Simulation summary

We ran r2SCAN0 on rock-salt MgS (P = 5 GPa) and found that its computed minimum direct band gap is 6.535 eV.

We ran DFT-PBE on cadmium zinc oxide (CdZn3O4) (Cm) (uniaxial strain ε = +1% along [100]) and found that its cell parameter a is 12.50 Å, its unit-cell edge length b is 3.353 Å, its lattice parameter c is 5.862 Å, its ρ is 5.720 g/cm³, its average nearest-neighbour interatomic distance is 2.028 Å and its shortest Zn–neighbor distance in the first coordination shell is 1.980 Å.

When IrNiCu4Ga4 intermetallic (P4mm) is calculated with DFT-PBEsol, the V/N is 12.8 Å³ per atom.

When Hf8C3N3 (C2/m) (C2/m order with 33% unlike pairs) is calculated with MS2 (remark: doubtful: it includes the strain energy of another functional's geometry), the heat of formation is -1.22 eV per atom.

We ran DFT-PBE on lead strontium zirconium oxide (PbSrZr2O6) (P4/mmm) (P = 6 GPa) and found that its V/N is 14.1 Å³ per atom.

When CsCl-type FeSi is calculated with LAK, the V/N is 10.3 Å³ per atom.

When barium indium niobium oxide (Ba2InNbO6) (P4/mmm) (P = 12 GPa) is calculated with DFT-PBE, the V/N is 13.7 Å³ per atom.

We ran DFT (LDA) on aluminum sulfide (Al6S7) (P21/m) (remark: doubtful: it includes the strain energy of another functional's geometry) and found that its heat of formation is -0.98 eV per atom.

We ran DFT-PBE on Tl2SnPbI6 (P4/m) (on the lattice of Cs2SnPbI6) and found that its average nearest-neighbour interatomic distance is 3.355 Å and its Tl-site bond length averaged over the 8 nearest neighbours is 4.127 Å.

We ran hybrid DFT (HSE06) on rock-salt BaSe (Fm-3m) (+2.4% biaxial strain in (001), no Poisson relaxation) and found that its computed bandgap energy is 2.97 eV. In experiments on unstrained BaSe (Fm-3m), the band gap is 3.6 eV.

We ran PET-OMAD-S (machine-learned potential) on 2H-CuGaO2 (biaxially strained by -1% in the (0001) plane) (remark: without LO-TO splitting) and found that its highest Γ-point phonon frequency is 749 1/cm. In experiments on unstrained CuGaO2 (rhombohedral delafossite, R-3m), the highest zone-centre phonon is 729 cm⁻¹ (Raman spectroscopy).

When CoNi2Si6 (Immm) (-2.4% biaxial strain in the (001) plane) is calculated with DFT (LDA), the near-Fermi-level density of states (DOS, window half-width ≈ 0.2 eV) is 0.143 states/eV per atom, the strain energy is 16.58 meV/atom and the average of the two in-plane principal stresses (tension taken as positive) is -9.187 GPa.

We ran DFT-PBE on ruthenium silicide (RuSi) (Pnma) and found that its near-Fermi-level density of states (DOS, window half-width ≈ 0.2 eV) is 0.693 states/eV per atom and its relative energy E_rel (reference: P213 structure) is 77.76 meV/atom.

We ran DFT-PBE on sinoite (Si2N2O) (uniaxial strain ε = -0.5% along [001]) and found that its V/N is 12.1 Å³ per atom. In the lab, unstrained Si2N2O (Cmc21) shows a volume of 11.82 Å³/atom (diffraction).

We ran PBEsol+SOC on a sheet of tungsten sulfide (WS2) and found that its ionisation energy is 5.50 eV.

We ran DFT-PBEsol on PdSeS (P21/c) (-0.8% biaxial strain in the (010) plane) and found that its V/N is 20.2 Å³ per atom.